Calculated properties

## Ba2SrAl2SnO9 (P-3m1)
r2SCAN results
formation enthalpy: -2.70 eV per atom

## Cd2Zn3S4Se (Imm2)
r2SCAN+rVV10 results
remark: doubtful: it includes the strain energy of another functional's geometry
formation enthalpy: -0.90 eV per atom

## Mg2Cd4Y3Ag3 (Imm2)
HSE06 results
formation enthalpy: -0.28 eV per atom

## LaIrRhSb2 (P4/nmm)
SevenNet-l3i5 (machine-learned potential) results
formation enthalpy: -0.75 eV per atom

## V5Se3S (Cm)
MACE-MPA-0 (machine-learned potential) results
formation enthalpy: -0.68 eV per atom

## Nb2MoWSe8 (Pm)
BEEF-vdW results
remark: doubtful: it includes the strain energy of another functional's geometry
formation enthalpy: -0.67 eV per atom

## Ti3Ru2 (P4/mmm)
LDA results
remark: doubtful: it includes the strain energy of another functional's geometry
formation enthalpy: -0.62 eV per atom

## alpha-PbO2-type GeO2 (Pbcn)
LDA results
formation enthalpy: -2.01 eV per atom
lab value: GeO2 (phase not stated): formation enthalpy = -536.8 kJ/mol (298 K)

## Pb2SnSSe2 (Imm2)
vdW-DF results
remark: doubtful: it includes the strain energy of another functional's geometry
formation enthalpy: -0.61 eV per atom

## spinel Sn3N4 (Fd-3m)
LDA results
remark: doubtful: it includes the strain energy of another functional's geometry
formation enthalpy: -0.12 eV per atom

## MoCo3SiGe3 (P1)
PET-OMat-S (machine-learned potential) results
formation enthalpy: -0.19 eV per atom

## MgCdHg4S6 (Cm)
r2SCAN results
formation enthalpy: -0.53 eV per atom

## KPtF6 (R-3m)
HSE06 results
remark: doubtful: it includes the strain energy of another functional's geometry
formation enthalpy: -1.70 eV per atom

## Ta2NbSe12I (P-42_1c)
LDA results
remark: doubtful: it includes the strain energy of another functional's geometry
formation enthalpy: -0.58 eV per atom

## Y2Zr2N3 (C2/m)
PET-OMat-S (machine-learned potential) results
formation enthalpy: -1.57 eV per atom

## Mg4Pt4Zn3In (P-43m)
HSE06 results
formation enthalpy: -0.58 eV per atom

## YbNi2B2C (I4/mmm)
PBEsol results
formation enthalpy: -0.49 eV per atom

## NbTe5 (Cmcm), freestanding sheet, number of layers: 1
HSE06+D3(BJ) results
remark: doubtful: it includes the strain energy of another functional's geometry
formation enthalpy: -0.06 eV per atom

## Pt4Al5In (Cm)
r2SCAN results
formation enthalpy: -0.98 eV per atom

## Ta2W5 (R-3m)
LDA results
remark: doubtful: it includes the strain energy of another functional's geometry
formation enthalpy: -0.09 eV per atom

## Sc2TaBC (C2)
PBEsol results
formation enthalpy: -0.43 eV per atom

## VW3 (Fm-3m)
mBEEF results
remark: doubtful: it includes the strain energy of another functional's geometry
formation enthalpy: -0.11 eV per atom

## Rb2Li2PbO4 (C2/m)
LDA results
remark: doubtful: it includes the strain energy of another functional's geometry
formation enthalpy: -1.76 eV per atom

## Pd5Sn (Cmme)
HSE06 results
remark: doubtful: it includes the strain energy of another functional's geometry
formation enthalpy: -0.50 eV per atom

## Mg3ZnHgSTe4 (Cm)
r2SCAN results
formation enthalpy: -0.80 eV per atom

## B1 InAs
r2SCAN results
formation enthalpy: -0.16 eV per atom
lab value: InAs (zincblende, F-43m): formation enthalpy = -57.7 kJ/mol, or -0.299 eV/atom (300 K)

## Ru2GeSn (P4/mmm)
r2SCAN results
formation enthalpy: -0.11 eV per atom

## Ru2PtAl3 (P4/mmm)
PET-OMat-S (machine-learned potential) results
formation enthalpy: -0.82 eV per atom

## GaAlSb2 (I-42d)
PET-OMAD-S+D3(BJ) (machine-learned potential) results
formation enthalpy: -0.05 eV per atom

## Ru7Ni3 (P-6m2)
BLYP results
formation enthalpy: 0.05 eV per atom

## TiCoNi2Al2 (Cmmm)
optPBE-vdW results
remark: doubtful: it includes the strain energy of another functional's geometry
formation enthalpy: -0.57 eV per atom

## La2Sb (P4/nmm)
PET-OMat-S (machine-learned potential) results
formation enthalpy: -0.87 eV per atom
lab value: La2Sb (I4/mmm): formation enthalpy = -293.8 kJ/mol (300 K, direct-reaction isoperibol calorimetry)